formula & space group & system & experiment & theory & remark & average volume per atom [A^3/atom] \\
\hline
alpha-Ti & - & - & volume = 17.64 Å³/atom (diffraction) & MS2 & - & 17.2 \\
α-quartz SiO2 & - & -1% equibiaxial strain in (0001) & unstrained SiO2 (P3121): volume = 12.58 Å³/atom (diffraction) & LAK & - & 12.3 \\
SnSiO4 & P21 & - & - & PET-OMat-S (machine-learned potential) & - & 15.5 \\
YCoO3 & R-3c & - & - & PET-OMat-S (machine-learned potential) & - & 10.4 \\
Ba2ZrSnO6 & P4/mmm & at 10 GPa & - & PET-OMAD-S (machine-learned potential) & - & 13.5 \\
Te-I & - & - & volume = 33.99 Å³/atom (diffraction) & PBE+D2 & - & 32.3 \\
Al2In2AsSb3 & Imm2 & pressurized to 2 GPa & - & DFT (PBEsol) & - & 23.9 \\
SrPbRu2O6 & Amm2 & +1.6% biaxial strain in the (001) plane & - & MACE-MPA-0 (machine-learned potential) & - & 12.9 \\
Al2GaB3N6 & Amm2 & pressurized to 4 GPa & - & PBE+D3(BJ) & - & 10.4 \\
wurtzite AlSb & P63mc & +0.8% biaxial strain in the (0001) plane & unstrained AlSb (F-43m): volume = 28.86 Å³/atom (diffraction) & DFT (PBE) & - & 30.4 \\
HfZrSiGe & Pmmm & - & - & DFT (PBE) & - & 18.7 \\
In3Al2P5 & I-4m2 & - & - & GFN1-xTB (tight binding) & - & 24.4 \\
TiZrSn2O6 & P4mm & - & - & DFT (PBE) & - & 14.3 \\
AlScP2 & P4/mmm & - & - & DFT (PBEsol) & - & 17.3 \\
WZrHf2C4 & C2/m & - & - & PET-OMat-S (machine-learned potential) & - & 12.0 \\
BaCaTi2O6 & Fm-3m & -2.4% biaxial strain in the (001) plane & - & DFT (PBEsol) & - & 11.7 \\
cubic TlI & - & - & volume = 36.99 Å³/atom (diffraction) & r2SCAN meta-GGA & - & 38.2 \\
Sn2Ag3Pd3 & Pmm2 & -1.6% equibiaxial strain in (100) & - & DFT (PBEsol) & - & 16.5 \\
SnMo2TiSe8 & C2/m & -2% strain applied along the [001] axis & - & GFN1-xTB (tight binding) & doubtful: it relaxed to a cell whose proportions differ from the given one's by over 8% & 21.1 \\
Pt2Si3 & P63/mmc & +0.8% equibiaxial strain in (0001) & - & DFT (PBE) & - & 16.4 \\
MoWS2Se2 & P-6m2 & - & - & r2SCAN+D3(BJ)-ATM & - & 19.4 \\
In3GaP2As2 & Pmm2 & - & - & DFT (PBEsol) & - & 25.4 \\
RuTiSr2O6 & I4/m & - & - & PBE+rVV10L & - & 12.1 \\
CoVSi & Amm2 & +1.5% equibiaxial strain in (001) & unstrained CoVSi (Pnma): volume = 12.23 Å³/atom (293 K, diffraction) & DFT (PBEsol) & - & 11.7 \\
InC & P63/mmc & - & - & vdW-DF2 & doubtful: it relaxed to a cell whose proportions differ from the given one's by over 8% & 19.2 \\
Zn2SSe & P3m1 & +3% uniaxial strain along [11-20] & - & DFT (PBE) & - & 22.1 \\
2H-GaAs & - & -1% equibiaxial strain in (10-10) & unstrained GaAs (F-43m): volume = 22.59 Å³/atom (diffraction) & PBEsol+D3 & - & 22.5 \\
rock-salt GeTe & - & - & volume = 27.27 Å³/atom (diffraction) & revPBE & - & 28.7 \\
SnSi4C & Cm & - & - & MACE-MPA-0 (machine-learned potential) & - & 19.8 \\
C54-TiSi2 & - & +3% strain applied along the [001] axis & unstrained TiSi2 (Fddd): volume = 14.14 Å³/atom (diffraction) & DFT (PBE) & - & 14.5 \\
Nb2VN3 & P-62m & - & - & DFT (PBE) & - & 10.1 \\
FeNi2LiO4 & P-421m & - & - & PBE+U & - & 11.2 \\